Simulation summary

formula; space group; case; observed; method; remark; result
Ga2AlP3; Pmm2; -; -; DFT-PBEsol; -; "lowest zone-center optical phonon frequency (negative if imaginary) 72.89 1/cm; isotropic average of the lattice thermal conductivity tensor at 300 K 39.70 W m⁻¹ K⁻¹; isotopically pure lattice thermal conductivity κ_pure at 300 K, averaged over x, y and z 40.63 W m⁻¹ K⁻¹"
HfPt2Au; I4/mmm; -; -; DFT-r2SCAN; -; V/N 16.7 Å3/atom
orthorhombic Si2GeSn; #42; +1.5% uniaxial strain along [001], other dimensions held; -; OFR2; -; "strain energy 1.384 meV/atom; uniaxial stress (+ tensile, − compressive) 1.929 GPa"
Hf2VPd2; I4/mmm; -; -; DFT-PBEsol; -; net magnetic moment μ 0.49 Bohr magnetons per atom
trigonal SnMn2S6; #164; -; -; r2SCAN+rVV10; -; lowest zone-center optical phonon frequency (negative if imaginary) 22.99 1/cm
CdCo2O3; P3m1; -; -; DFT-HSE06; not the ground state; "GH 29.88 GPa; Hill-averaged Young's modulus 83.12 GPa; elastic stiffness coefficient c11 176.3 GPa; elastic stiffness coefficient c12 100.7 GPa; elastic stiffness coefficient c13 92.35 GPa; elastic stiffness coefficient c33 224.4 GPa"
rhombohedral BaCa2Ta2O8; #160; -; -; SevenNet-0 (machine-learned potential); doubtful: the cell and its end members may not have kept one structure; Ba3Ta2O8–Ca3Ta2O8 mixing energy (R-3m endmembers as reference) 61.26 meV/atom
tetragonal calcium tungstate; -; +2.25% shear strain between [110] and [001]; -; PET-MAD-S 1.6 (machine-learned potential); -; "strain energy 0.683 meV/atom; shear stress component 0.754 GPa"
TiPtAl5; P4/mmm; -; -; DFT-r2SCAN; -; "cell parameter a 4.163 Å; cell parameter along the c axis 6.595 Å; volumetric mass density 5.489 g/cm3; mean nearest-neighbor separation 2.602 Å"
monoclinic Mg2SnS3O; #8; -; -; DFT-HSE06; -; computed bandgap 1.33 eV
monoclinic TaAu5; #12; -1.5% biaxial strain in the (001) plane; -; DFT-r2SCAN; without LO-TO splitting; highest optical phonon frequency at Γ 162 1/cm
In3GaTe2SeS; Cm; -; -; LAK; -; computed bandgap 1.09 eV
rhombohedral SnGe3O6; #146; -; -; r2SCAN+rVV10; doubtful; cell parameter along the c axis 19.45 Å
orthorhombic V5Pd; #65; -2.25% uniaxial strain along [001], other dimensions held; -; MEAM (force field); doubtful: it relaxed to a cell whose proportions differ from the given one's by over 8%; "strain energy 4.390 meV/atom; uniaxial stress (+ tensile, − compressive) -4.585 GPa"
CsCl-type cobalt monosilicide; -; -; -; DFT-HSE06; -; net magnetic moment μ 0.47 Bohr magnetons per atom
rhombohedral Cs3RhF6; #148; -; -; HSE12; -; computed bandgap 5.48 eV
tetragonal ScRhAu2; #123; +1.5% uniaxial strain along [110]; -; MS2; -; V/N 16.3 Å3/atom
3R-niobium disulfide; -; -; -; GFN1-xTB (tight binding); doubtful: it relaxed to a cell whose proportions differ from the given one's by over 8%; "DOS near EF (about ±0.2 eV) 1.403 states/eV per atom; ⟨vF⟩ 1.158 10⁵ m/s"
triclinic CaMg3Ta2N6; #1; -; -; DFT-r2SCAN; -; average electron effective mass 1.22 m₀
trigonal Zr2TiMo3N6; #149; -; -; DFT-r2SCAN; -; enthalpy of formation -1.04 eV per atom
8H-ZnS; P63mc; -; -; Stillinger-Weber (force field); -; lowest zone-center optical phonon frequency (negative if imaginary) 29.54 1/cm
rhombohedral Ta2Mo3Ni; #166; -; -; PBEsol+DMFT; -; "largest persistent d-electron local moment in the paramagnet 0.137 μ_B; largest instantaneous d-shell moment m_inst 1.742 μ_B; quasiparticle mass enhancement 1.147"
tetradymite-type Bi2Te2Se; #166; +1.8% shear strain between [11-20] and [1-100]; unstrained Bi2Te2Se (R-3m): band gap 0.3 eV; GW (G₀W₀@r2SCAN); -; computed minimum direct band gap 0.653 eV
monoclinic Ge2Sn2TeSSe2; #8; -; -; vdW-DF-cx; doubtful: the gap is so narrow that the bands may be inverted; average electron effective mass 0.19 m₀
rhombohedral VPbO2; #166; +1% uniaxial strain along [1-100]; -; DFT-PBEsol; -; "cell parameter a 3.104 Å; cell parameter along the c axis 20.65 Å; volumetric mass density 8.500 g/cm3; mean nearest-neighbor separation 2.133 Å; minimum distance from O to its nearest neighbors 2.016 Å; first-shell O bond distance (max.) 2.032 Å"
monoclinic Hf2ZrSnSe8; #12; -; -; rVV10; -; enthalpy of formation -1.00 eV per atom
AgInGa4S4Se4; P-42m; -; -; DFT-HSE06; -; computed bandgap 1.32 eV
tetragonal Ga3In2Bi5; #119; +1.6% biaxial strain in the (100) plane; -; optB88-vdW; -; DOS near EF (about ±0.2 eV) 0.153 states/eV per atom
monoclinic magnesium titanate (MgTiO3); #12; -; MgTiO3 (R-3): formation enthalpy -3.26 eV/atom (298 K, Kubaschewski's thermochemical tables); DFT-r2SCAN; -; enthalpy of formation -3.17 eV per atom
CaZrPbO5; P-1; +2.4% uniaxial strain along [100]; -; PET-OMAD-S (machine-learned potential); -; V/N 14.2 Å3/atom
Mg2SnGeAs4; I-4; -; -; DFT-r2SCAN; -; V/N 26.1 Å3/atom
Mn4ZnGa3Ge4; Amm2; -; -; DFT-PBEsol; -; enthalpy of formation -0.14 eV per atom